First-principles data

[r²SCAN+D4] Ca2In3GaTe8 (Pm), +2.4% biaxial strain in the (010) plane: calculated smallest direct gap = 1.322 eV
[TASK] Cu4SnSiS6 (Cm), -3.6% biaxial strain in the (001) plane, other dimensions held: calculated smallest direct gap = 1.171 eV [measured: unstrained Cu2Sn0.5Si0.5S3 (alloy, Cc): band gap = 1.4 eV]
[M06-SX] hexagonal GaP, +1.5% biaxial strain in the (10-10) plane: calculated smallest direct gap = 2.278 eV [measured: GaP (P63mc): band gap = 2.19 eV (nanostructure, film, 10 K, photoluminescence excitation)]
[MS-PBEl] Li2CdGeS2Se2 (C2): calculated smallest direct gap = 2.189 eV
[r²SCAN+D4] monoclinic Hg4 Mg2 S1 Se5 (No. 8), -0.75% biaxial strain in the (100) plane: calculated smallest direct gap = 0.734 eV
[GW (G0W0 from r²SCAN)] tetragonal Bi1 Na3 S4 (No. 121): calculated smallest direct gap = 3.175 eV
[DFT (LDA)] monoclinic As1 Au1 O2 (No. 11), +1.6% biaxial strain in the (001) plane, other dimensions held: calculated smallest direct gap = 1.768 eV
[DFT (r2SCAN)] tetragonal Cd6 Se1 Te5 (No. 115): calculated smallest direct gap = 1.070 eV
[GW (G0W0 from HSE06)] AlB3N4 (P-4m2), +3% uniaxial strain along [110], other dimensions held: calculated smallest direct gap = 5.191 eV
[r²SCAN0] rhombohedral Ba1 F6 Ni1 (No. 166): calculated smallest direct gap = 4.947 eV
[DFT (r2SCAN)] cubic Cs1 K2 Sb1 (No. 225), -3% biaxial strain in the (001) plane, other dimensions held: calculated smallest direct gap = 1.784 eV [measured: unstrained Cs1 K2 Sb1 (Fm-3m): band gap = 1.0 eV]
[RS-DDH] monoclinic B2 Ba2 Cd1 O6 (No. 12), +3% uniaxial strain along [010]: calculated smallest direct gap = 6.216 eV
[PBE0] Bi2O2Se (I4/mmm), +1.5% shear strain between [001] and [110]: calculated smallest direct gap = 2.847 eV, energy relative to the unstrained cell = 0.147 meV/atom, shear stress = 0.173 GPa
[DD-RSH-CAM] Ga4Al2P3As3 (P-4m2), +1.5% uniaxial strain along [100]: calculated smallest direct gap = 1.997 eV
[HSE06+D3(BJ)] 3R-MoSe2: calculated smallest direct gap = 1.916 eV [measured: MoSe2 (2H, P63/mmc): smallest direct gap = 1.69 eV (single crystal, 77 K, A exciton series limit, E perpendicular to c, exciton absorption series)]
[hybrid DFT (HSE06)] Au2HgSiS4 (I-42m): calculated smallest direct gap = 0.755 eV
[DFT (r2SCAN)] KScCdF6 (P312): calculated smallest direct gap = 6.000 eV
[TASK] h-BN, +1.2% shear strain between [11-20] and [0001]: calculated smallest direct gap = 6.253 eV [measured: BN (hexagonal (h-BN), P63/mmc): smallest direct gap = 6.45 eV (film, doped, 300 K, photocurrent excitation spectroscopy)]
[PBE0] monoclinic Pt1 S2 Se2 Sn1 (No. 12): calculated smallest direct gap = 2.335 eV
[hybrid DFT (HSE06)] orthorhombic As1 Ba4 Bi1 O8 (No. 65), on the lattice of Ba4BiSbO8: calculated smallest direct gap = 2.869 eV
[mBJ] rhombohedral O6 Sc3 Y1 (No. 148): calculated smallest direct gap = 5.398 eV
[LC-ωPBE] monoclinic Ge3 Si2 Sn1 (No. 8), -1% biaxial strain in the (001) plane: calculated smallest direct gap = 6.029 eV
[DD-r²SCANH] monoclinic Al2 Se5 (No. 12): calculated smallest direct gap = 2.495 eV
[BLYP] rhombohedral Ga1 In1 O4 Zn1 (No. 160): calculated smallest direct gap = 1.000 eV [measured: Ga1 In1 O4 Zn1 (R-3m): band gap = 3.27 eV (powder, optical gap)]